r2SCAN gives AlGaInP3 (P3m1, trigonal) a mean electron effective mass of 0.14 electron masses.

PBEsol gives alpha-Ga2O3 (+1.6% equibiaxial strain in (0001), other strain components zero) a hole mass (harmonic mean over directions) of 1.469 m_e, an energy relative to the unstrained cell of 7.964 meV/atom and a mean in-plane stress, positive in tension of 8.340 GPa.

PBE gives PbCdSSe (R3m) (+2% uniaxial strain along [0001]) a calculated smallest direct gap of 0.953 eV.

PBE predicts that SnPbSSe (R3m, rhombohedral) (under +6.75% shear between [1-100] and [0001]) has a mean distance to the nearest neighbour of 2.852 Å, a shortest distance from S to its first shell of neighbours of 2.805 Å and a longest distance from S to its first shell of neighbours of 3.194 Å.

PET-OMAD-S+D3(BJ) (machine-learned potential) gives In4SbAs2P (P-42m, tetragonal) a lowest optical phonon at the zone centre (negative if imaginary) of 42.91 cm⁻¹.

r2SCAN predicts that B11 ZrAg (P4/nmm) has a lowest optical phonon at the zone centre (negative if imaginary) of 124.6 cm⁻¹.

PBE predicts that a two-dimensional (2D) nanosheet of SnGeS4 has an ionization potential of 6.56 eV.

r2SCAN gives Ag2InVO5 (P4mm) a volume of 13.3 Å³ per atom.

PBEsol predicts that BaI2 (Pnma, orthorhombic) (remark: doubtful) has a hole mass (harmonic mean over directions) of 0.700 m_e.

r2SCAN gives In6AsSb5 (P3m1, trigonal) ((0001) biaxial strain, ε = +1%) a strain normal to the (0001) plane of -0.696 %.

EAM (force field) gives Ni6PtFe (Pmm2, orthorhombic) ((010) biaxial strain, ε = +1%) a volume of 11.3 Å³ per atom.

PBE+U predicts that gamma-HMnO2 (remark: not the ground state) has a net magnetic moment of 1.00 μB per atom.

PBEsol predicts that Na2GeS3 (Cmc21, orthorhombic) has a hole mass (harmonic mean over directions) of 1.299 m_e.

HSE06 gives a two-dimensional (2D) nanosheet of PtSnS4 an electron affinity of 4.58 eV.

GW (G0W0 from PBE) predicts that Al3GaN4 (P-43m, cubic) ((001) biaxial strain, ε = +1.6%) has a calculated smallest direct gap of 4.502 eV. Measurements on Al3GaN4 (alloy, P63mc) find a band gap of 5.2 eV (film, doped, 295 K, photoluminescence).

BLYP predicts that In (Im-3m) has an elastic constant C44 of 3.79 GPa, a Poisson's ratio (Hill average) of 0.449, a longitudinal speed of sound in a polycrystal of 2.087 km/s, a transverse speed of sound in a polycrystal of 0.632 km/s and an elastic Debye temperature of 67.61 K. Experimentally, In (A6 (tetragonal), I4/mmm) has a transverse speed of sound of 710 m/s. Experimentally, In (I4/mmm) has a Poisson's ratio of 0.45 (298 K). Experimentally, In (tetragonal, I4/mmm) has a longitudinal speed of sound of 2460 m/s, or 2.46 km/s (293 K) and a Debye temperature of 109 K.

PBEsol predicts that WZrO5 (Pmn21, orthorhombic) ((010) biaxial strain, ε = +3.6%) (remark: doubtful: the cell's symmetry or starting geometry may have kept it from a lower structure) has a lattice constant b of 3.810 Å, a density of 5.610 g/cm³, a mean distance to the nearest neighbour of 1.923 Å, a shortest distance from O to its first shell of neighbours of 1.768 Å, a longest distance from O to its first shell of neighbours of 2.105 Å and a strain normal to the (010) plane of -2.468 %.

r2SCAN gives Hf2N2O (P-3m1, trigonal) a volume of 11.7 Å³ per atom.

HSE06@PBE predicts that Al6PAs3Sb2 (P3m1, trigonal) ((10-10) biaxial strain, ε = -0.8%) has a calculated band gap of 0.97 eV.

PET-OMat-S (machine-learned potential) predicts that BiCo2AuO4 (C2/m, monoclinic) ((001) biaxial strain, ε = -1%) has a volume of 12.2 Å³ per atom.

r2SCAN predicts that Ni2SiO4 (Fd-3m) (spins ferromagnetic) (remark: doubtful: it includes the strain energy of another functional's geometry) has a formation energy of -1.99 eV per atom. When Ni2SiO4 (Fd-3m) is measured, the formation enthalpy is -2.058 eV/atom (powder, 298.15 K).

PBE predicts that Ru4NbTi (F-43m, cubic) has a density of states within about 0.2 eV of the Fermi level of 1.121 states/eV per atom.

PBEsol predicts that Al3SbAs2 (I-4m2, tetragonal) has a density of 3.911 g/cm³, a mean distance to the nearest neighbour of 2.509 Å, a lattice constant a of 4.135 Å, a lattice constant c of 17.51 Å and a mean distance from the Sb site to its 4 nearest neighbours of 2.624 Å.

PBEsol predicts that SnHfSi2O8 (Immm, orthorhombic) has a density of 6.638 g/cm³, a mean distance to the nearest neighbour of 1.843 Å, a lattice constant a of 5.879 Å, a lattice constant b of 6.334 Å, a lattice constant c of 6.467 Å and a mean distance from the Hf site to its 6 nearest neighbours of 2.043 Å.